DFT results

r²SCAN run on Ta3Mo3N4 (P4mm), oxygen incorporated on the nitrogen sublattice (site 4 of 4), 5% O doping finished: cell parameter a = 3.030 Å, cell parameter along the c axis = 12.61 Å, doped-site bond distance d_avg, averaged over the 6 nearest neighbours = 2.251 Å, relative change in volume per atom = 0.058 %
r²SCAN run on OsSb2 (Pnnm), niobium incorporated on the osmium sublattice, 1 in every 8 substituted finished: cell parameter a = 6.016 Å, cell parameter along the b axis = 6.800 Å, cell parameter along the c axis = 3.243 Å, doped-site bond distance d_avg, averaged over the 6 nearest neighbours = 2.761 Å, relative change in volume per atom = 2.029 %
r²SCAN run on akdalaite (HAl5O8) finished: cell parameter a = 5.577 Å, cell parameter along the c axis = 8.762 Å; vs experiment: a = 5.575, c = 8.761 Å (tohdite, powder)
GGA-PBEsol run on VTaC2 (P4/mmm) finished: cell parameter a = 3.053 Å, cell parameter along the c axis = 4.302 Å
r²SCAN run on SrS2 (I4/mcm), bromine incorporated on the sulfur sublattice, 1 in every 16 substituted finished: cell parameter a = 6.187 Å, cell parameter along the c axis = 7.688 Å, average distance from the dopant site to its nearest neighbor = 2.778 Å, relative change in volume per atom = 1.997 %
PBE+D3(BJ) run on Al2NP (R3m) finished: cell parameter a = 3.446 Å, cell parameter along the c axis = 17.36 Å
GGA-PBEsol run on In2GaP2As (P3m1) finished: cell parameter a = 4.098 Å, cell parameter along the c axis = 10.10 Å, crystal density = 4.930 g/cm³, mean nearest-neighbour distance = 2.490 Å, smallest interatomic separation = 2.446 Å
GGA-PBE run on Pd3Ni3GeSi2 (P3) finished: cell parameter a = 6.231 Å, cell parameter along the c axis = 3.511 Å
DFT-LDA run on CsAg4Se3 (P4/mmm), bromine incorporated on the selenium sublattice (4-fold site), 1 in every 12 substituted finished: cell parameter a = 4.290 Å, cell parameter along the c axis = 10.24 Å, doped-site bond distance d_avg, averaged over the 4 nearest neighbours = 2.946 Å, relative change in volume per atom = 1.455 %
GGA-PBEsol run on Ge2Si (P3m1) finished: cell parameter a = 3.959 Å, cell parameter along the c axis = 19.38 Å
GGA-PBEsol run on Si2N2O (Cmc21), As substituting for O, 1 in 6 finished: cell parameter a = 9.188 Å, cell parameter along the b axis = 5.509 Å, cell parameter along the c axis = 4.858 Å, doped-site bond distance d_avg, averaged over the 2 nearest neighbours = 2.285 Å, relative change in volume per atom = 2.455 %
r²SCAN run on cubic SrSi2, aluminum incorporated on the silicon sublattice, 1 in every 16 substituted finished: cell parameter a = 6.564 Å, doped-site bond distance d_avg, averaged over the 3 nearest neighbours = 2.457 Å, relative change in volume per atom = 0.912 %
GGA-PBEsol run on Cs2NiO2 (I4/mmm) finished: cell parameter a = 4.353 Å, cell parameter along the c axis = 13.39 Å; vs experiment: a = 4.407, c = 13.561 Å (298 K, powder X-ray diffraction)
r²SCAN run on perovskite-type LaRh3B, carbon incorporated on the boron sublattice, 1 in every 8 substituted finished: cell parameter a = 4.255 Å, doped-site bond distance d_avg, averaged over the 6 nearest neighbours = 2.090 Å, relative change in volume per atom = -0.234 %
r²SCAN run on Si2CGe (Pmm2) finished: cell parameter a = 3.463 Å, cell parameter along the b axis = 3.540 Å, cell parameter along the c axis = 5.065 Å
GGA-PBEsol run on Lu2AgTl (Fm-3m) finished: cell parameter a = 7.184 Å
PBE+D3(BJ) run on Hf3SSe3Te2 (Cm) finished: cell parameter a = 19.50 Å, cell parameter along the b axis = 3.715 Å, cell parameter along the c axis = 6.339 Å, crystal density = 7.672 g/cm³, mean nearest-neighbour distance = 2.656 Å, angle between the a and c axes of the conventional cell = 93.01 °
GGA-PBE run on Al finished: cell parameter a = 4.044 Å, crystal density = 2.709 g/cm³, mean nearest-neighbour distance = 2.860 Å, avg. distance from Al to its 12 NNs = 2.860 Å; vs experiment: a = 4.04 Å (fcc, 298 K), density = 2.7 g/cm³ (fcc)
DFT-LDA run on Ge3Si (C2/m), under +1% of biaxial strain in the (11-20) plane finished: cell parameter a = 6.866 Å, cell parameter along the b axis = 3.905 Å, cell parameter along the c axis = 13.07 Å
r²SCAN run on AgAlTe2 (I-42d), Sn substituting for Al, 25% Sn finished: cell parameter a = 6.426 Å, cell parameter along the c axis = 12.42 Å, doped-site bond distance d_avg, averaged over the 4 nearest neighbours = 2.921 Å, relative change in volume per atom = 4.338 %
rVV10 run on GeIn3SbSe7 (P3m1) finished: cell parameter a = 4.078 Å, cell parameter along the c axis = 22.05 Å
GGA-PBE run on Zn2SSe (P-4m2) finished: cell parameter a = 3.947 Å, cell parameter along the c axis = 5.583 Å, crystal density = 4.617 g/cm³, mean nearest-neighbour distance = 2.397 Å, avg. distance from Zn to its 4 NNs = 2.418 Å
r²SCAN run on ZrSSe (Imma), tellurium incorporated on the selenium sublattice, 1 in every 8 substituted finished: cell parameter a = 7.496 Å, cell parameter along the b axis = 7.735 Å, cell parameter along the c axis = 10.60 Å, doped-site bond distance d_avg, averaged over the 3 nearest neighbours = 2.907 Å, relative change in volume per atom = 1.440 %
GGA-PBEsol run on Pt10PbSnSi2 (Pmmm) finished: cell parameter a = 3.969 Å, cell parameter along the b axis = 7.083 Å, cell parameter along the c axis = 7.953 Å
GGA-PBEsol run on Sn3GeSi2N8 (Pm) finished: cell parameter a = 8.233 Å, cell parameter along the b axis = 3.176 Å, cell parameter along the c axis = 8.263 Å, crystal density = 5.272 g/cm³, mean nearest-neighbour distance = 1.843 Å, angle between the a and c axes of the conventional cell = 119.5 °
r²SCAN run on ScAl5N6 (C2/m) finished: cell parameter a = 5.055 Å, cell parameter along the b axis = 8.772 Å, cell parameter along the c axis = 5.051 Å
GGA-PBEsol run on PbTi3O8 (Cmmm), Al substituting for Pb, 1 in 4 finished: cell parameter a = 6.571 Å, cell parameter along the b axis = 6.588 Å, cell parameter along the c axis = 6.054 Å, doped-site bond distance d_avg, averaged over the 6 nearest neighbours = 1.947 Å, relative change in volume per atom = -2.624 %
r²SCAN run on vacancy-ordered double perovskite Rb2SnCl6 (Fm-3m), Ga substituting for Sn, 1 in 4 finished: cell parameter a = 10.13 Å, doped-site bond distance d_avg, averaged over the 6 nearest neighbours = 2.362 Å, relative change in volume per atom = -1.519 %
GGA-PBE run on WO3 (Cmcm), molybdenum incorporated on the tungsten sublattice, 1 in every 8 substituted finished: cell parameter a = 5.523 Å, cell parameter along the b axis = 5.551 Å, cell parameter along the c axis = 7.516 Å, doped-site bond distance d_avg, averaged over the 6 nearest neighbours = 1.940 Å, relative change in volume per atom = 0.173 %
GGA-PBE run on Si2GeN4 (P21/m), sulfur incorporated on the nitrogen sublattice (site 4 of 4), 1 in every 16 substituted finished: cell parameter a = 7.918 Å, cell parameter along the b axis = 3.023 Å, cell parameter along the c axis = 8.054 Å, doped-site bond distance d_avg, averaged over the 3 nearest neighbours = 2.179 Å, relative change in volume per atom = 4.652 %
r2SCAN+rVV10 run on 2H-MoTe2 (P63/mmc) finished: cell parameter a = 3.542 Å, cell parameter along the c axis = 14.19 Å, crystal density = 7.567 g/cm³, mean nearest-neighbour distance = 2.721 Å, average layer spacing d_avg = 7.093 Å; vs experiment: a = 3.517 Å (trigonal prismatic coordination), density = 7.7 g/cm³ (hexagonal, 298 K)
GGA-PBEsol run on sulvanite-type Cu3TaS4, chlorine incorporated on the sulfur sublattice, 1 in every 16 substituted finished: cell parameter a = 5.426 Å, doped-site bond distance d_avg, averaged over the 4 nearest neighbours = 2.641 Å, relative change in volume per atom = 0.621 %